Simulation summary

According to DFT (PBEsol), ZrHfS4 (P-4m2) has a mean atomic volume of 19.9 Å^3/atom. According to DFT (PBEsol), Sn6O (P-31c) has a mean atomic volume of 23.0 Å^3/atom. According to PET-MAD-S 1.6 (machine-learned potential), body-centered cubic Na has a mean atomic volume of 37.6 Å^3/atom. As measured, it has a volume of 37.98 Å³/atom (78 K, diffraction). At the DFT (PBEsol) level, GePb5C5Sn (Cm) (+3% biaxial strain in the (001) plane) shows a mean atomic volume of 20.7 Å^3/atom. At the DFT-LDA level, NbLuSr2O6 (Amm2) shows a mean atomic volume of 13.8 Å^3/atom. At the DFT (PBEsol) level, Fe2Mn (Cmme) (+2.4% biaxial strain parallel to (100)) shows a mean atomic volume of 11.0 Å^3/atom. At the PW91 level, ordered In0.5Ga0.5P (P3m1) (-1.6% biaxial strain parallel to (0001)) shows a mean atomic volume of 23.4 Å^3/atom. According to DFT (PBEsol), Ni2PtCo2 (R3m) (+1.2% biaxial strain parallel to (11-20)) has a mean atomic volume of 11.8 Å^3/atom. At the DFT (PBEsol) level, Al5P3As2 (I-4m2) (-2.25% biaxial strain in the (110) plane) shows a mean atomic volume of 20.9 Å^3/atom. According to r2SCAN meta-GGA, ordered Ga0.5Al0.5Sb (P-4m2) has a mean atomic volume of 29.2 Å^3/atom. According to DFT (PBE), PbZnSSe (R3m) has a mean atomic volume of 29.3 Å^3/atom. According to DFT (PBEsol), In6Ag4Rb (P-6m2) has a mean atomic volume of 23.3 Å^3/atom. At the SevenNet-0 (machine-learned potential) level, willemite-II Si3N4 shows a mean atomic volume of 9.7 Å^3/atom. As measured, Si3N4 (P63/m) has a volume of 10.40 Å³/atom (295 K, diffraction). At the CHGNet 0.3.0 (machine-learned potential) level, TiGeSi (F222) (-3% uniaxial strain along [100]) shows a mean atomic volume of 15.1 Å^3/atom. At the CHGNet 0.3.0 (machine-learned potential) level, Co3Pt2Ni3 (P-4m2) (-2% biaxial strain in the (001) plane) shows a mean atomic volume of 12.0 Å^3/atom. According to CHGNet 0.3.0 (machine-learned potential), Zn5CdMg2Se8 (R3m) has a mean atomic volume of 25.2 Å^3/atom. According to MACE-MPA-0+D3(BJ) (machine-learned potential), Sb2Te3 (R-3m) has a mean atomic volume of 31.5 Å^3/atom. In experiments on it, the volume is 31.97 Å³/atom (302 K, diffraction). According to DFT (PBEsol), ZnCdCaSb2 (P3m1) (+1% biaxial strain parallel to (0001)) has a mean atomic volume of 26.6 Å^3/atom. According to DFT (PBE), CSi2 (C2/m) has a mean atomic volume of 13.4 Å^3/atom. According to PBE+U+D3(BJ), ScInCu2O4 (P-3m1) has a mean atomic volume of 13.4 Å^3/atom. According to PBE+U, Ba4WMn3O12 (Im-3m) has a mean atomic volume of 13.3 Å^3/atom. At the DFT (PBE) level, Al7NiLa2 (I41md) shows a mean atomic volume of 20.3 Å^3/atom. At the DFT (PBEsol) level, ordered Ti0.5Zr0.5S2 (R-3m) (at p = 10 GPa) shows a mean atomic volume of 15.8 Å^3/atom. At the DFT (PBEsol) level, Zn4Mg4S5Se3 (R3m) (-3% biaxial strain parallel to (0001)) shows a mean atomic volume of 21.2 Å^3/atom.